{"formula": "TiAl3-type TaPd3", "xc": "B3LYP", "net magnetic moment [μB per atom]": 0.00}
{"formula": "Sc2Al", "sg": "P63/mmc", "xc": "PBE0", "net magnetic moment [μB per atom]": 0.13}
{"formula": "Fe2GeO4", "sg": "Fd-3m", "xc": "MS2", "net magnetic moment [μB per atom]": 0.00}
{"formula": "rutile manganese difluoride", "sg": "P42/mnm, tetragonal", "xc": "PBE", "remark": "in its own antiferromagnetic order", "net magnetic moment [μB per atom]": 0.00}
{"formula": "Na1 S2 Yb1", "sg": "R-3m, rhombohedral", "xc": "vdW-DF-cx", "remark": "in its own antiferromagnetic order", "net magnetic moment [μB per atom]": 0.00, "experimental value": "saturation moment per atom = 0.4 μB (in a saturating field, in the basal plane, high-field magnetization)"}
{"formula": "K1 O10 V4", "sg": "Cmcm, orthorhombic", "xc": "r2SCAN+D3", "remark": "in its own antiferromagnetic order", "net magnetic moment [μB per atom]": 0.00}
{"formula": "alpha-samarium", "xc": "MS2", "remark": "4f moments left out", "net magnetic moment [μB per atom]": 0.00}
{"formula": "GdVO4", "sg": "I41/amd", "xc": "HSEsol", "remark": "in its own antiferromagnetic order", "net magnetic moment [μB per atom]": 0.00}
{"formula": "chromous chloride", "sg": "Pnnm, orthorhombic", "xc": "HSEsol", "remark": "in its own antiferromagnetic order", "net magnetic moment [μB per atom]": 0.00}
{"formula": "Mn2SiO4", "sg": "Pnma", "xc": "r2SCAN+D3", "remark": "D3 may have made this false; in its own antiferromagnetic order", "net magnetic moment [μB per atom]": 0.00}
{"formula": "yttrium nickel borocarbide", "sg": "I4/mmm, tetragonal", "xc": "RPBE", "net magnetic moment [μB per atom]": 0.00}
{"formula": "ilmenite (ferrous titanate)", "xc": "vdW-DF3-opt2", "net magnetic moment [μB per atom]": 0.80}
{"formula": "nickel", "sg": "Fm-3m, cubic", "xc": "vdW-DF3-opt2", "net magnetic moment [μB per atom]": 0.64, "experimental value": "saturation moment per atom = 0.604 μB (fcc, 0 K)"}
{"formula": "Heusler Cu2MnIn", "xc": "vdW-DF3-opt2", "net magnetic moment [μB per atom]": 0.91, "experimental value": "saturation moment per atom = 0.988 μB (Heusler, 0 K)"}
{"formula": "Eu1 Ge1 S4 Zn1", "sg": "Fddd, orthorhombic", "xc": "r2SCAN+D3", "net magnetic moment [μB per atom]": 0.50}
{"formula": "BaFe12O19", "sg": "P63/mmc", "xc": "PBE+U", "net magnetic moment [μB per atom]": 0.62, "experimental value": "saturation moment per atom = 0.622 μB (M-type hexagonal ferrite, per formula unit, at 0 K)"}
{"formula": "gadolinium manganite", "sg": "Pnma, orthorhombic", "xc": "r2SCAN0", "net magnetic moment [μB per atom]": 0.60}
{"formula": "Li3NiCoMnO6", "sg": "C2", "xc": "r2SCAN+D3", "remark": "in its own antiferromagnetic order", "net magnetic moment [μB per atom]": 0.00}
{"formula": "Cd1 Eu1 Ge1 S4", "sg": "Ama2, orthorhombic", "xc": "r²SCAN", "remark": "in its own antiferromagnetic order", "net magnetic moment [μB per atom]": 0.00}
{"formula": "strontium hexaferrite (SrFe12O19)", "xc": "HSEsol", "net magnetic moment [μB per atom]": 0.62, "experimental value": "saturation moment per atom = 0.625 μB"}
{"formula": "Fe2 Ga1 Mn1", "sg": "Fm-3m, cubic", "xc": "LDA", "remark": "in its own antiferromagnetic order", "net magnetic moment [μB per atom]": 0.00}
{"formula": "Fe2 Mo3 O8", "sg": "P63mc, hexagonal", "xc": "r2SCAN+D4", "remark": "in its own antiferromagnetic order", "net magnetic moment [μB per atom]": 0.00}
{"formula": "body-centered cubic niobium metal", "xc": "MS2", "net magnetic moment [μB per atom]": 0.00}
{"formula": "Rh2 Sn1 V1", "sg": "I4/mmm, tetragonal", "xc": "LAK", "remark": "in its own antiferromagnetic order", "net magnetic moment [μB per atom]": 0.00}
{"formula": "cubic perovskite potassium nickel trifluoride", "xc": "r2SCANh", "remark": "in its own antiferromagnetic order", "net magnetic moment [μB per atom]": 0.00}
{"formula": "hcp terbium metal", "xc": "PBE", "remark": "4f moments left out", "net magnetic moment [μB per atom]": 0.00, "experimental value": "saturation moment per atom = 9.34 μB (hcp, 0 K)"}
{"formula": "Heusler Ni2MnSn", "sg": "Fm-3m, cubic", "xc": "vdW-DF3-opt2", "net magnetic moment [μB per atom]": 1.00, "experimental value": "saturation moment per atom = 1.01 μB (Heusler, 10 K)"}
{"formula": "CrOCl", "sg": "Pmmn", "xc": "r2SCANh", "net magnetic moment [μB per atom]": 1.00}
{"formula": "C15 LuFe2", "sg": "Fd-3m, cubic", "xc": "PBEsol", "net magnetic moment [μB per atom]": 0.92, "experimental value": "saturation moment per atom = 0.95 μB (lower end of the range 2.85-3.00 quoted from two earlier measurements)"}
{"formula": "Gd5 Si3", "sg": "P63/mcm, hexagonal", "xc": "LAK", "net magnetic moment [μB per atom]": 4.74}
{"formula": "rubidium iron molybdate", "sg": "P-3m1, trigonal", "xc": "r2SCANh", "remark": "in its own antiferromagnetic order", "net magnetic moment [μB per atom]": 0.00}
{"formula": "iseite (Mn2Mo3O8)", "xc": "r2SCAN0", "net magnetic moment [μB per atom]": 0.00}